Formula; Space group; Case; Functional; Result; observed
zinc-blende InP; F-43m; -; DFT (r2SCAN); bulk modulus 68 GPa; bulk modulus 71 GPa (from measured elastic constants)
Ge2PbC3; -; 2D sheet, biaxially strained in-plane by +1.2%; optB88-vdW; density of states within about 0.4 eV of the Fermi level 0.168 states/eV per atom; -